r2SCAN+U ΔSCF, scaled to measurement gives grossular garnet Ca3Al2Si3O12 a lowest Ce³⁺ 4f–5d absorption energy of 2.72 eV and an Eem(Ce³⁺, 5d → 4f) of 2.47 eV. PBEsol ΔSCF, scaled to measurement predicts that BaGd4Si3O13 (P63, no. 173) (site: Gd2) has a lowest Ce³⁺ 4f–5d absorption energy of 3.84 eV and an Eem(Ce³⁺, 5d → 4f) of 3.44 eV. r2SCAN+U ΔSCF, scaled to measurement predicts that Gd7ScSi6O24 (R3) has a lowest Ce³⁺ 4f–5d absorption energy of 3.75 eV and an Eem(Ce³⁺, 5d → 4f) of 2.92 eV.